Simulation summary

According to PBEsol, Zr2CN (P4/mmm) has a density of states at the Fermi level of 0.246 states/eV per atom and a mean Fermi speed of 8.092 10⁵ m/s. At the PBE level, Mn2NiS2Se (P3m1) (remark: doubtful: it includes the strain energy of another functional's geometry) shows an enthalpy of formation of -0.36 eV per atom. At the MACE-MPA-0 (machine-learned potential) level, Al$_{7}$Cu$_{3}$Co$_{4}$ (P3m1, No. 156) (uniaxial [11-20] strain of +1.6%, laterally clamped) shows an elastic strain energy of 1.743 meV per atom and a uniaxial stress (tension positive) of 2.588 GPa. According to PBE, LaLuAl2O6 (P4/mmm) (at 4.5 GPa) has an electron effective mass m* of 0.53 m_0. According to HSE03, cubic BaTiO3 (Pm-3m) has a calculated minimum direct energy gap of 2.935 eV. In experiments on it, the band gap is 3.41 eV (thermal gap from high-temperature equilibrium conductivity (above 600 C), conductivity minimum vs PO2). At the CHGNet 0.3.0 (machine-learned potential) level, B2 nickel monoaluminide shows a Hill shear modulus of 22.52 GPa, a VRH-averaged elastic modulus E of 64.53 GPa, a C11 of 167.7 GPa, a C12 of 154.9 GPa, a C44 of 48.47 GPa and a Poisson's ratio (Hill) of 0.432. Measurements on it find a shear modulus of 71.5 GPa (B2, 298 K), a Young's modulus of 188 GPa (B2, polycrystal, 298 K, stoichiometric), a C11 of 204.6 GPa (single crystal), a C12 of 143.2 GPa (B2), a C44 of 116.8 GPa (single crystal) and a Poisson's ratio of 0.313 (298 K). At the PBE+D3 level, a two-dimensional structure of BiTeCl (bismuth tellurium chloride) (uniaxial strain ε$_{xx}$ = +1.6%, x ∥ shortest lattice vector) shows a calculated minimum direct energy gap of 1.805 eV. At the PBE level, ZnCd$_{2}$MgO$_{4}$ (P3m1, No. 156) shows a C13 of 79.95 GPa, a C33 of 181.0 GPa and a C44 of 23.29 GPa. According to PBE+U, Ti$_{2}$ZrPb$_{3}$O$_{9}$ (P4/mmm, No. 123) has an electron effective mass m* of 0.98 m_0. At the r²SCAN level, CrMo$_{3}$N$_{4}$ (P-3m1, No. 164) (uniaxially strained by -0.8% along [1-100]) shows a DOS within ~0.2 eV of E$_{F}$ of 0.564 states/eV per atom, an elastic strain energy of 0.952 meV per atom and a uniaxial stress (tension positive) of -4.099 GPa. At the SevenNet-0 (machine-learned potential) level, Na3ScF6 (Fm-3m) shows an enthalpy of formation of -3.15 eV per atom. According to HSE06, VBiPb$_{2}$O$_{6}$ (P4/mmm, No. 123) (under 3 GPa) (remark: not the ground state) has a calculated VBM–CBM gap of 0.00 eV. At the MACE-MPA-0 (machine-learned potential) level, TiNbSr$_{2}$O$_{6}$ (P4/mmm, No. 123) shows a Hill shear modulus of 89.23 GPa, a VRH-averaged elastic modulus E of 227.5 GPa, a C11 of 283.6 GPa, a C12 of 124.1 GPa, a C13 of 94.31 GPa and a C33 of 322.2 GPa. According to LDA, Cd2AsI (P3m1) has an enthalpy of formation of -0.29 eV per atom. At the SCAN level, Cu3Se2 (P4mm) shows a DOS within ~0.2 eV of E$_{F}$ of 0.478 states/eV per atom. At the RPBE level, Al$_{8}$Cu$_{2}$RhTi (P422, No. 89) shows a DOS within ~0.4 eV of E$_{F}$ of 0.477 states/eV per atom. At the PBE+D3(BJ) level, AuBr (P42/ncm) shows an enthalpy of formation of -0.17 eV per atom. Measurements on it find a formation enthalpy of -14 kJ/mol (powder, 298.15 K, evaluated thermochemical table). At the LDA level, MoWSe$_{4}$ (P2$_{1}$/m, No. 11) (uniaxial [100] strain of +2.4%, laterally clamped) shows an elastic strain energy of 7.576 meV per atom and a uniaxial stress (tension positive) of 4.839 GPa. According to PBE, cryolite-type sodium yttrium chloride (remark: doubtful: it includes the strain energy of another functional's geometry) has an enthalpy of formation of -2.03 eV per atom. According to PBE, Sn2ZrTiO6 (Pmm2) (remark: doubtful: it includes the strain energy of another functional's geometry) has an enthalpy of formation of -2.33 eV per atom. According to PET-OMAD-S+D3(BJ) (machine-learned potential), AlNaTe$_{2}$ (I4/mcm, No. 140) has a Hill shear modulus of 14.47 GPa, a VRH-averaged elastic modulus E of 37.60 GPa, a C11 of 40.76 GPa, a C12 of 29.70 GPa, a C13 of 14.89 GPa and a C33 of 84.73 GPa. At the GW (G0W0@PBEsol) level, WO$_{3}$ (tungstia) (R-3c, No. 167) shows a calculated VBM–CBM gap of 1.14 eV. Experiment gives WO3 (phase not stated) a band gap of 2.8 eV (indirect, approximate). According to r²SCAN, CoFeMn (I4mm, No. 107) has a magnetic moment per atom of 2.52 μB/atom. At the PBE level, AuPt$_{7}$ (Fm-3m, No. 225) shows a cell volume per atom of 15.8 Å^3/atom. At the vdW-DF-cx level, Cu4AuAgSn4 (Pm) shows a DOS within ~0.2 eV of E$_{F}$ of 0.349 states/eV per atom. At the PBE level, Al$_{5}$Ag (C2/m, No. 12) (remark: without LO-TO splitting) shows a top zone-centre optical mode of 318 cm⁻¹. At the r2SCAN+D3(BJ) level, ZrCl$_{4}$ (zirconium chloride) (P2/c, No. 13) (under 2 GPa) shows an a-axis lattice constant of 6.085 Å, a unit-cell parameter b of 7.055 Å, a c lattice constant of 6.084 Å, a density ρ of 3.142 g/cc, an average nearest-neighbor distance of 2.383 Å and a distance from zirconium to the closest atom in its first coordination shell of 2.314 Å. Experimentally, ZrCl4 (P2/c) has a = 6.361, b = 7.407, c = 6.256 Å (X-ray diffraction, on the paper's own axes). Experimentally, ZrCl4 (monoclinic, P2/c) at ambient pressure has a density of 2.8 g/cm³. According to PET-OMat-S (machine-learned potential), FeSbSe$_{4}$ (P-6m2, No. 187) (remark: doubtful: it includes the strain energy of another functional's geometry) has an enthalpy of formation of -0.01 eV per atom. At the PBEsol level, In$_{4}$NSb$_{3}$ (P-4m2, No. 115) shows a Debye temperature from elastic wave velocities of 177.3 K. At the r²SCAN level, ZnGeVO$_{4}$ (Pnma, No. 62) shows a largest atomic spin magnetic moment of 2.650 μB. At the PBE level, Al$_{8}$NiTiPt$_{2}$Co$_{4}$ (Imm2, No. 44) (biaxial ε$_{∥}$ = +3%, (001) plane) shows a maximum distance from Ni to its first-shell neighbors of 2.826 Å and a lattice strain perpendicular to the (001) planes of -2.818 %. According to PBE+U, Sr4VTaO8 (Cmmm) has an a-axis lattice constant of 5.684 Å, a unit-cell parameter b of 12.70 Å and a c lattice constant of 5.647 Å.